{"formula": "Na3YCu2Se4", "sg": "Pmma", "xc": "HSE", "V/N [Å3/atom]": 21.5}
{"formula": "C3S2Cl4", "sg": "Cmcm", "xc": "r2SCAN+D4", "V/N [Å3/atom]": 22.6}
{"formula": "SrMgZnN2", "sg": "P21/c", "xc": "HSEsol", "V/N [Å3/atom]": 13.5}
{"formula": "CdNiPt2O6", "sg": "Cmmm", "xc": "r²SCAN", "V/N [Å3/atom]": 11.2}
{"formula": "FeSn2", "sg": "I4/mcm", "xc": "GGA-PBE", "V/N [Å3/atom]": 19.1, "experimental value": "volume = 18.92 Å³/atom (295 K, diffraction)"}
{"formula": "Co3In2Sn", "sg": "P6/mmm", "xc": "GGA-PBEsol", "V/N [Å3/atom]": 16.6}
{"formula": "CsBaNbSe4", "sg": "P21/m", "xc": "GGA-PBE", "V/N [Å3/atom]": 38.3}
{"formula": "NiAsP", "sg": "Pmn21", "xc": "r²SCAN", "V/N [Å3/atom]": 15.0}
{"formula": "Pb2GaCl7", "sg": "Cmc21", "xc": "r2SCAN+rVV10", "V/N [Å3/atom]": 28.1}
{"formula": "NH4PCl4", "sg": "P21", "xc": "PBE+D3", "V/N [Å3/atom]": 18.4}
{"formula": "Ce2Mn2Cu9Zn6", "sg": "R-3m", "xc": "GGA-PBE", "V/N [Å3/atom]": 15.0}
{"formula": "SiBrF3", "sg": "P21", "xc": "r2SCAN+rVV10", "V/N [Å3/atom]": 18.7}
{"formula": "Gd3GaBr3", "sg": "Pm-3m", "xc": "r²SCAN", "V/N [Å3/atom]": 28.7}
{"formula": "PtI2", "sg": "P41212", "xc": "r2SCAN+rVV10", "V/N [Å3/atom]": 32.5}
{"formula": "MgH4TeO6", "sg": "P1", "xc": "r2SCAN+rVV10", "V/N [Å3/atom]": 8.3}
{"formula": "ZrTaNbB4", "sg": "Imm2", "xc": "GGA-PBE", "V/N [Å3/atom]": 10.9}
{"formula": "Cs2BiCuCl6", "sg": "R-3m", "xc": "r2SCAN+rVV10", "V/N [Å3/atom]": 28.8}
{"formula": "ScTiVH7", "sg": "Cmcm", "xc": "r²SCAN", "V/N [Å3/atom]": 6.9}
{"formula": "LuCuS2", "sg": "P2/m", "xc": "r²SCAN", "V/N [Å3/atom]": 19.5, "experimental value": "LuCuS2 (Pnma): volume = 20.06 Å³/atom (diffraction)"}
{"formula": "NaCl", "xc": "r2SCAN+rVV10", "V/N [Å3/atom]": 21.6, "experimental value": "volume = 21.99 Å³/atom (293 K, diffraction)"}
{"formula": "Ac2Cu2O5", "sg": "Cmcm", "xc": "r²SCAN", "V/N [Å3/atom]": 13.6}
{"formula": "P2S19", "sg": "R3", "xc": "r2SCAN+D4", "V/N [Å3/atom]": 30.2}
{"formula": "K2Ni2CoF9", "sg": "P4/nmm", "xc": "r2SCAN+U", "V/N [Å3/atom]": 13.2}
{"formula": "half-Heusler ZrCoSb", "sg": "F-43m", "xc": "r2SCAN+rVV10", "V/N [Å3/atom]": 18.4}